compound  space group  system  functional  remark  result  expt.
monoclinic GeSiN2O  Cm  -  HSE03  -  calculated smallest direct gap 5.031 eV  -
trigonal ordered AlP0.5As0.5  P3m1  -  DFT-r2SCAN  -  formation energy -0.68 eV/atom  -
monoclinic ordered Ta0.5Nb0.5P  Pm  -  r²SCAN+rVV10  -  density of states within about 0.4 eV of the Fermi level 0.442 states/eV per atom  -
chalcopyrite MgSiN2  I-42d  +1% uniaxial strain along [001], other dimensions held  HSE06@PBE  -  calculated band gap 4.76 eV  unstrained MgSiN2 (wurtzite-type superstructure, orthorhombic, Pna21): band gap 5.6 eV (powder, X-ray absorption and emission spectroscopy)
β-NaS  -  +0.5% uniaxial strain along [0001]  DFT-PBE  -  energy relative to the unstrained cell 0.075 meV/atom; uniaxial stress, positive in tension 0.242 GPa  -
rhombohedral Zr3CN  R-3  +0.8% uniaxial strain along [0001]  PET-MAD-S 1.6 (machine-learned potential)  -  energy relative to the unstrained cell 0.737 meV/atom; uniaxial stress, positive in tension 2.022 GPa  -
tetragonal Ti2PbSrO6  P4/mmm  +0.75% biaxial strain in the (001) plane  DFT-r2SCAN  -  volume 12.2 Å³/atom  -
Sr2ZrTiO6  Pmm2  -  DFT-r2SCAN  -  calculated smallest direct gap 3.335 eV  -
tetragonal ZnCdMg2O4  P4/mmm  -1% biaxial strain in the (100) plane  HSE06@PBE  -  calculated smallest direct gap 3.626 eV  -
tetragonal GePb2  I-4m2  -  DFT (LDA)  without LO-TO splitting  highest zone-center phonon 189 cm-1  -
orthorhombic Zn2MgO3  Imm2  +2.4% uniaxial strain along [001]  DFT-PBEsol  -  lowest optical phonon at the zone centre (negative if imaginary) 115.2 cm⁻¹; mean electronic relative permittivity 4.176; long-wavelength refractive index (mean over directions) 2.043  -
monoclinic WZnO4  -  +1.5% uniaxial strain along [100]  GW (G₀W₀@PBE)  -  calculated smallest direct gap 4.374 eV  -
Ga2NP  P3m1  -  DFT-PBEsol  -  formation energy -0.27 eV/atom  -
orthorhombic MoW5  Cmmm  -3% uniaxial strain along [100]  PET-OMat-S (machine-learned potential)  -  energy relative to the unstrained cell 18.04 meV/atom; uniaxial stress, positive in tension -11.95 GPa  -
HfSiO4  P2  +3% shear strain between [001] and [010]  DFT-PBEsol  -  electron effective mass 0.59 m_e  -
trigonal GeSb4Te7  -  +3% biaxial strain in the (0001) plane  rev-vdW-DF2  -  volume 32.5 Å³/atom  -